Pd2SeTe (P-6m2) (+1% biaxial strain in the (11-20) plane) was studied in PBE, where its volume equals 20.5 A^3/atom.
monoclinic AgGeO$_{5}$V (C2/c, No. 15) was studied in PBE+U, where its volume equals 12.3 A^3/atom.
Within PBE, BaSrGe2O6 (P4/mmm) is found to have a volume of 12.0 A^3/atom.
tetragonal Nb$_{2}$TaW$_{2}$ (I4/mmm, No. 139) was studied in PBE, where its volume equals 17.2 A^3/atom.
Within r2SCAN, tetragonal Al$_{2}$NiTi (I4/mmm, No. 139) (+1.5% axial strain in the [001] direction) (remark: doubtful) is found to have a volume of 13.9 A^3/atom.
MnP-type chromium(III) phosphide was studied in PET-OMat-S (machine-learned potential), where its volume equals 12.2 A^3/atom. In the lab, it shows a volume of 12.47 Å³/atom (diffraction).
InGa3Se3S (P3m1) was studied in PET-OMat-S+D3(BJ) (machine-learned potential), where its volume equals 24.8 A^3/atom.
Within MACE-MPA-0 (machine-learned potential), tetragonal diantimony trioxide (P$\bar{4}$2$_{1}$c, No. 114) is found to have a volume of 19.3 A^3/atom. As measured, Sb2O3 (Fd-3m) has a volume of 17.10 Å³/atom (diffraction).
Mo3VS4Se4 (P3m1) (+0.5% biaxial strain in the (0001) plane) was studied in PBE+D3(BJ), where its volume equals 18.5 A^3/atom.
trigonal HfN$_{3}$Zr$_{2}$ (P$\bar{3}$m1, No. 164) was studied in r2SCAN, where its volume equals 11.9 A^3/atom.
Within LDA, tetragonal BiSbSnTe$_{4}$ (I$\bar{4}$m2, No. 119) is found to have a volume of 33.2 A^3/atom.
monoclinic AlGa$_{2}$In$_{2}$Sb$_{5}$ (C2, No. 5) was studied in PBEsol (remark: doubtful: it relaxed to a cell whose proportions differ from the given one's by over 8%), where its volume equals 31.1 A^3/atom.
Within PBEsol, monoclinic AlCu$_{4}$In$_{3}$O$_{8}$ (P2/m, No. 10) is found to have a volume of 12.7 A^3/atom.
In4Te2SeS (P3m1) (+0.75% biaxial strain in the (0001) plane) was studied in vdW-DF-C09, where its volume equals 31.8 A^3/atom.
Co3InN (Pm-3m) (-1% uniaxial strain along [111]) was studied in SevenNet-l3i5 (machine-learned potential), where its volume equals 11.4 A^3/atom.
Within PBEsol, tetragonal GePtSeTe (P4/mmm, No. 123) is found to have a volume of 20.7 A^3/atom.